Simulation summary

r2SCAN gives Ca$_{2}$ReH$_{7}$ [Imm2, #44] a volume per atom of 10.5 Å3/atom. r2SCAN gives KLu$_{2}$Au$_{3}$ [P4/mmm, #123] a volume per atom of 24.3 Å3/atom. r2SCAN+rVV10 predicts that KTl$_{2}$TaS$_{4}$ [I$\bar{4}$2m, #121] has a volume per atom of 28.0 Å3/atom. r2SCAN predicts that Na3BO3 [Cmcm] has a volume per atom of 11.9 Å3/atom. In experiments on Na3BO3 (P21/c), the volume is 12.18 Å³/atom (diffraction). r2SCAN+rVV10 gives Ga$_{2}$GeTe [Pmc2$_{1}$, #26] a volume per atom of 26.2 Å3/atom. r2SCAN+rVV10 predicts that alpha-ThSi2-type LaGe$_{2}$ [I4$_{1}$/amd, #141] has a volume per atom of 23.8 Å3/atom. r2SCAN+rVV10 predicts that LiAlF$_{4}$ [Cccm, #66] has a volume per atom of 11.8 Å3/atom. r2SCAN gives Li$_{6}$BeO$_{4}$ [Cmcm, #63] a volume per atom of 7.9 Å3/atom. r2SCAN+rVV10 gives SmAgS2 [R-3m] a volume per atom of 21.8 Å3/atom. r2SCAN gives Sc$_{16}$O$_{21}$ [P$\bar{1}$, #2] (nonmagnetic calculation) a volume per atom of 12.9 Å3/atom. r2SCAN gives NaSrBrCl$_{2}$ [P6$_{3}$mc, #186] a volume per atom of 30.7 Å3/atom. r2SCAN predicts that La$_{4}$Th [I4/m, #87] has a volume per atom of 35.5 Å3/atom. r2SCAN predicts that LuPO$_{4}$ [Cmcm, #63] has a volume per atom of 11.6 Å3/atom. In the lab, LuPO4 (I41/amd) shows a volume of 11.40 Å³/atom (diffraction). r2SCAN predicts that ZnTiN$_{2}$ [Pna2$_{1}$, #33] has a volume per atom of 12.0 Å3/atom. r2SCAN gives MgScAlO$_{4}$ [P2$_{1}$/m, #11] a volume per atom of 10.8 Å3/atom. r2SCAN predicts that kesterite-type Ag2ZnGeS4 has a volume per atom of 21.5 Å3/atom.